Simulation summary

PBE0-D3(BJ)//ωB97X-D3(BJ) run on silylation channel of the gas-phase MoO2I2 + SiH4 reaction leading to MoO2(SiH3)I + HI (remark: not checked against measurements; a species has a lower, rearranged form) finished: H(products) − H(reactants) at 298 K = 111.9 kJ mol⁻¹
B3LYP-D4/C-PCM run on the fourth transition state in the aqueous cleavage of the Si-O bond of SiF3-OSi(OH)2F (a cluster model of SiO2) by HF, 3 further explicit waters, etchant at 1 mol/L, associative path; at this point: Si-O breaks finished: interatomic distance r(Si-O) for the bond to the departing group = 3.191 Å, magnitude of the imaginary wavenumber = 43 1/cm
HSE06 ΔSCF on r2SCAN geometries run on low-density amorphous structure of InGaZnO4 at 5.53 grams per cubic centimetre, O atom (neighbours Ga at 1.85 Å (which has 4 O), Ga at 1.88 Å (4 O), In at 2.11 Å (5 O); 2.6 Å from the defect) at an O vacancy holding one H (charge -1; as H on metal; the missing O was bonded to 2 In and 1 Ga; nearest metals Ga at 2.0 Å, In at 2.6 Å, In at 2.9 Å, Ga at 2.9 Å and Zn at 3.3 Å) (remark: not checked against measurements; a learned potential made the glass; metals trap two of the electrons, and in HSE06 such forms are almost never as stable as charge +1; without the cell's charged background, about 0.2 eV higher per unit of positive charge) finished: ΔBE(O 1s) relative to the O mean in the defect-free film = 0.25 eV
r2SCAN+rVV10//rev-vdW-DF2 run on the reaction H2* → 2 H* on Ru(10-15) precovered with 2.4 (EtCp) per nm², 1.69 nm² cell (remark: not checked against measurements; it may split as it lands) finished: surface reaction energy ΔE, each adsorbate in its own cell = -0.86 eV
PBEsol on rescaled r2SCAN geometries run on AlIr (#221), N trapped at a vacancy of Al (remark: not checked against measurements; the real crystal is probably full of vacancies, unlike this ideal one) finished: log10 of the vacancy concentration per host atom required to trap 50% of the N at 100 °C = -1.5, log10 of the vacancy concentration per host atom required to trap 50% of the N at 400 °C = -0.9, log10 of the vacancy concentration per host atom required to trap 50% of the N at 800 °C = -0.6
r2SCAN ΔSCF on r2SCAN+rVV10 geometries run on Si(100)-(2×1), with one Cl on each dimer atom, N atom (in C8H24N4Zr; bonded to 2 C and Zr, and to Si of the surface) of reacted Zr(NMe2)4 (split into C6H18ClN3Zr (with Cl from the slab, with no bond to the surface) and C2H6N (on Si)), coverage 0.85 per nm² (remark: not checked against measurements; other products may be lower) finished: N 1s core-level shift relative to N bonded to 2 C and Zr in gas-phase Zr(NMe2)4 = 1.18 eV, initial-state component of the N 1s chemical shift with respect to nitrogen bonded to 2 C and one Zr in gaseous tetrakis(dimethylamino)zirconium = 2.73 eV, final-state (screening) part of the N 1s shift (relative to N bonded to 2 C and Zr in gaseous Zr(NMe2)4) = -1.55 eV
ωB97M-V/SMD//B3LYP-D4 run on second intermediate in the aqueous cleavage of the Si-O bond of Si(OSiH3)2(NH2)-OSiH3 (a cluster model of silicon oxynitride) by acid hydrolysis with H3O⁺, 3 further explicit waters, etchant at 1 mol/L, associative path; at this point: adduct finished: Wiberg bond index (WBI) for the Si-O bond to the departing group = 0.55, IAO atomic charge at the Si centre = 1.86 e, partial charge on the leaving oxygen from intrinsic atomic orbital analysis = -1.00 e
r2SCAN run on rock-salt ZrN(001) / hcp Ru(0001) junction, written bottom/top, 3:5 surface unit cells matched, mismatch strain up to 1.1%, each crystal twisted by 14° from the previous one (close-packed rows) (remark: this method missed its lab check; an idealized interface) finished: work of adhesion between ZrN (bottom) and Ru (top) = 2.49 J m-2
r2SCAN+rVV10 run on one Sb atom on substrate-free monolayer 1H-MoTe2 with an isolated O_Te point defect in the top Te sublayer, where the adatom comes to rest from above, 2D periodic sheet model with 63 atoms finished: HOMO energy referenced to vacuum at the atom-bearing face = -5.14 eV, E_LUMO − E_vac (atom side) = -4.03 eV
non-spin-polarized r2SCAN+rVV10//rev-vdW-DF2 in VASP run on AlH2F(ads) → AlH2(ads) + F(ads) on the W(110) surface (remark: the same calculation in rev-vdW-DF2 missed its lab check; these minima needn't be the lowest) finished: forward barrier height from the neighbouring reactant-side minimum to the transition state = 0.425 eV, barrier of the reverse reaction from the nearest minimum on the product side of the transition state = 0.273 eV
r2SCAN run on amorphous In-Ga-Zn oxide (In:Ga:Zn = 1:3:6), O atom (bonded to 1 Ga and 2 Zn; 3.55 Å from the defect) at an O vacancy (charge +2; the missing O was bonded to 1 Ga and 2 Zn; nearest metals Ga at 1.8 Å, Zn at 2.6 Å, Zn at 3.0 Å, Zn at 3.3 Å and Zn at 3.5 Å) (remark: such values missed their lab check; a learned potential made the glass; includes a lasting rearrangement of the glass) finished: ¹⁷O QCC (C_Q) = 4.78 MHz, quadrupolar asymmetry parameter ηQ = 0.54
RPBE//rev-vdW-DF2 run on SiOH_ad → OH_ad + Si_ad on Si-terminated Mo5Si3 (110) (remark: not checked against measurements) finished: surface reaction energy ΔE, each adsorbate in its own cell = 0.47 eV
ωB97M-V//r2SCAN+rVV10 run on amorphous Al2O3 with 7.2 OH per nm², reaction SiMe2(nOct)(NMe2) → SiMe2(nOct)* + NMe2* (SiMe2(nOct)(NMe2) = (dimethylamino)dimethyl(octyl)silane), 2.22 nm² cell (remark: r2SCAN+rVV10 missed its lab check on barriers; a lower path may exist; crowded by its periodic images; one patch of a glass that a learned potential made; the slab has a lower form) finished: Ea from the adsorbed state = 2.39 eV
r2SCAN+rVV10 run on MeOH adsorbed on α-quartz SiO2(0001) with 9.7 geminal silanols per nm², molecular adsorption, coverage 0.70 nm⁻² finished: Bader net charge on the adsorbed molecule or its fragments = 0.04 e, change in vacuum level on adsorption = -0.14 eV
rev-vdW-DF2 run on bare Au(111), ordered monolayer of the thiol C10H5F17S (R-SH → RS* + ½ H2, R = 1H,1H,2H,2H-perfluorodecyl), 2.29 molecules per nm², 1 per cell (remark: this kind of calculation missed its lab check; without the metal adatoms that real thiolates bind; without the herringbone reconstruction) finished: adlayer thickness from the outermost atom of the uncoated surface to that of the adsorbates, disregarding hydrogen = 9.9 Å
r2SCAN run on B4Y (#127) finished: a-axis lattice constant = 7.102 Å, unit-cell parameter c = 4.018 Å; vs lab value: a = 7.11, c = 4.02 Å (diffraction)